Computed values

1. magnesium hexafluorotitanate (MgTiF6) (space group Fm-3m, cubic): PBEsol volume 14.3 Å3/atom
2. BGa3P3Sb (space group P3m1): PBEsol DOS near EF (about ±0.2 eV) 0.181 states/eV per atom, GH 35.88 GPa, VRH Young's modulus 93.61 GPa, elastic stiffness c11 115.3 GPa, elastic stiffness c12 63.77 GPa, elastic stiffness c13 43.73 GPa
3. Cl6InScTl2 (space group R3, rhombohedral), +3% uniaxial strain along [1-100]: PBEsol static k value 15.1
4. Al3CuFe2 (space group P4/mmm, tetragonal), +1.5% uniaxial strain along [110], other dimensions held: r2SCAN (remark: doubtful: the cells may be in different spin or electronic states, so their differences needn't come from the stated change) lowest ω_opt(Γ) (< 0 if imaginary) 138.0 cm⁻¹
5. BaGeIr (space group P4/nmm, tetragonal), +3% biaxial strain in the (001) plane, other dimensions held: r2SCAN DOS near EF (about ±0.2 eV) 0.668 states/eV per atom, strain energy 22.42 meV atom⁻¹, average in-plane stress (tensile positive) 3.822 GPa
6. Al3GaO12Sc4 (space group P-1, triclinic): SevenNet-0 (machine-learned potential) GH 95.14 GPa, VRH Young's modulus 245.2 GPa, Poisson's ratio (Voigt–Reuss–Hill average) 0.288, longitudinal sound velocity vl (polycrystalline) 8.490 km/s, S-wave velocity of the polycrystalline material 4.630 km/s, ΘD (elastic) 719.1 K
7. F6Rb3Zn (space group P-1, triclinic): PET-MAD-S 1.6 (machine-learned potential) (remark: without LO-TO splitting) maximum zone-center phonon frequency (no LO-TO splitting) 474 cm⁻¹
8. LaYCoNiSe6 (space group R3): LDA formation energy -1.01 eV per atom
9. F3O4PPb3 (space group P1, triclinic): PBEsol static k value 16.4
10. Mo2WSe6 (space group Cm), at 1.5 GPa: HSE06+D3 calculated lowest direct band-gap energy E_dir 1.639 eV
11. m-hafnium oxide, +1% uniaxial strain along [001]: r2SCAN volume 11.4 Å3/atom; vs measured: unstrained HfO2 (P21/c): volume 11.53 Å³/atom (diffraction)
12. CdF6InW (space group P312, trigonal): HSE06 (remark: doubtful: the cells may be in different spin or electronic states, so their differences needn't come from the stated change; without LO-TO splitting) maximum zone-center phonon frequency (no LO-TO splitting) 666 cm⁻¹
13. AgGa2Sc (space group P4/mmm, tetragonal): PBEsol bulk elastic modulus 94 GPa
14. Sr2LaTaO6 (space group C2/m): r2SCAN relative permittivity εr (electronic contribution, averaged over directions) 4.100, polarization-averaged long-wavelength refractive index 2.025
15. ZrZnCoAl (space group F-43m): PET-OMat-S (machine-learned potential) GH 44.35 GPa, VRH Young's modulus 119.8 GPa, elastic stiffness c11 168.9 GPa, elastic stiffness c12 116.1 GPa, elastic stiffness c44 62.79 GPa, Poisson's ratio (Voigt–Reuss–Hill average) 0.351
16. Ge5P6Pb (space group Cm, monoclinic): HSE06+D3(BJ) DOS near EF (about ±0.4 eV) 0.056 states/eV per atom
17. SnPb4S2Se3 (space group Imm2): HSE06 (remark: doubtful: the cell and its end members may not have kept one structure) alloy formation enthalpy from the Immm parent compounds Pb5S2Se3 and Sn5S2Se3 4.564 meV atom⁻¹
18. In2Al5Sb4As3 (space group R3m), at 2 GPa: PET-OMAD-S+D3(BJ) (machine-learned potential) (remark: without LO-TO splitting) maximum zone-center phonon frequency (no LO-TO splitting) 376 cm⁻¹
19. Al3Fe2Mn (space group P4/mmm, tetragonal): PBEsol net magnetization 0.53 Bohr magnetons per atom
20. HNaTe (space group P21/m, monoclinic): TASK CBM effective mass 0.63 m_e
21. ZnSiGeO5 (space group C2/c): PBEsol (remark: doubtful) reciprocal of the direction-averaged inverse hole effective mass 2.438 m_e
22. FIrSe (space group R3m, rhombohedral): rVV10 highest phonon frequency at q = 0 for the cell used in the calculation 306.9 cm⁻¹
23. chalcopyrite copper gallium sulfide (space group I-42d, tetragonal), -3% uniaxial strain along [110], other dimensions held: HISS+SOC (remark: without LO-TO splitting) maximum zone-center phonon frequency (no LO-TO splitting) 397 cm⁻¹; vs measured: unstrained CuGaS2 (chalcopyrite, I-42d): highest zone-centre phonon 372 cm⁻¹ (Raman spectroscopy)
24. Ba2Sr3CaO6 (space group C2/m): r2SCAN0 calculated E_gap 4.79 eV